CrB-type YbSi (space group #63); DFT-r2SCAN; volume-normalized absorption cross section of a small nanosphere in water (400–700 nm): 14 μm²/μm³; volume-normalized absorption cross section of a small nanosphere in water (700–1350 nm): 9.0 μm²/μm³
C$_8$H$_{10}$F$_3$N$_3$O$_4$ (space group #1); r²SCAN+rVV10; avg. Bader charge (C): 0.97 e; avg. Bader charge (H): 0.33 e; avg. Bader charge (O): -1.27 e; avg. Bader charge (N): -1.31 e; avg. Bader charge (F): -0.68 e
C7H5CdN3S2 (space group P21/c); r²SCAN+rVV10; Bader volume averaged over Cd sites: 15.7 Å3; Bader volume averaged over C sites: 10.8 Å3; Bader volume averaged over N sites: 18.3 Å3; Bader volume averaged over H sites: 6.2 Å3; Bader volume averaged over S sites: 27.5 Å3
Pd8InTe2 (space group C2/m); DFT-r2SCAN; DOS at the Fermi level (SOC included): 0.38 per eV per atom
CuCr$_3$O$_8$ (space group #12); r²SCAN+U; V/N: 11.7 Å^3/atom
LaOS (space group #64); r²SCAN shifted to the HSE06 gap; calculated E$_{onset}$ − E$_g$: 0.70 eV; E$_{onset}$ (direct absorption, α = 10/μm): 4.35 eV; α$_{dir}$(589 nm): 0.00 per μm; limiting efficiency of a 0.5-micrometre-thick solar cell based on the direct absorption spectrum: 2.0 %
Ba$_5$Y$_8$Co$_4$O$_{21}$ (space group #87); r²SCAN+U; magnetic moment: 0.32 μ_B/atom
Y2Ru3Rh (space group R-3m); DFT-r2SCAN; Bader volume averaged over Y sites: 14.3 Å3; Bader volume averaged over Ru sites: 19.1 Å3; Bader volume averaged over Rh sites: 19.8 Å3
Zr4Cu (space group I4/m); DFT-r2SCAN; V$_{zz}$(Zr): 0.78 ×10²¹ V/m²; asymmetry parameter η of the Zr EFG tensor: 0.55; magnitude of the Zr quadrupole coupling constant: 3.32 MHz; Zr NQR frequency ν$_{NQR}$ (highest line): 0.946 MHz; V$_{zz}$(Cu): 2.10 ×10²¹ V/m²; asymmetry parameter η of the Cu EFG tensor: 0.00
Na5V2N5 (space group C2/m); DFT-r2SCAN; electron effective mass: 3.60 mₑ
Sr$_2$Zn$_3$Ga$_4$Al (space group #115); DFT-r2SCAN; shear modulus G: 40.0 GPa; modulus of elasticity: 98.2 GPa; Poisson's ratio: 0.23; ρ$_{calc}$: 5.54 g/cc; incompressibility K: 59.4 GPa; A^U: 0.41
Sr2SnO4 (space group Pbam); DFT-r2SCAN; calculated minimum direct band gap with spin-orbit coupling: 3.22 eV; vs measured: Sr2SnO4 (Cmce): optical gap = 4.6 eV (roughly, at an unstated temperature, by optical absorption)